DFT results

| Compound | Space group | Functional | E_f [eV per atom] | observed |
|---|---|---|---|---|
| monoclinic CsSbSe₂ | P2₁/c | HSEsol | -0.78 | - |
| trigonal platinum diselenide | P-3m1 | vdW-DF2 | -0.36 | - |
| Ti3SiC2 | P63/mmc | rev-vdW-DF2 | -0.91 | - |
| A15 triniobium aluminide | - | BLYP | -0.17 | formation enthalpy = -77 kJ/mol (powder, 298 K, Knudsen effusion vapour pressure) |
| orthorhombic Ag₂VI₃O₁₁ | Pbca | r2SCAN0 | -0.68 | - |
| triclinic TlInP₂Se₆ | P-1 | vdW-DF3-opt2 | -0.25 | - |
| hexagonal rhenium tetraboride | P6₃/mmc | RPBE | -0.18 | - |
| ScPd | Pm-3m | vdW-DF-cx | -0.91 | formation enthalpy = -179 kJ/mol |
| Heusler Ni₂TiGa | - | OFR2 | -0.55 | formation enthalpy = -170 kJ/mol (give or take 0.023, by high-temperature direct reaction calorimetry) |
| 1T-ZrSe2 | P-3m1 | BEEF-vdW | -1.34 | - |
| Ba6BiB3S12 | P21/c | rVV10 | -1.52 | - |
| α-molybdenum disilicide | I4/mmm | r2SCAN+D4 | -0.52 | formation enthalpy = -131.8 kJ/mol, or -0.4553 eV/atom (tetragonal, 298 K) |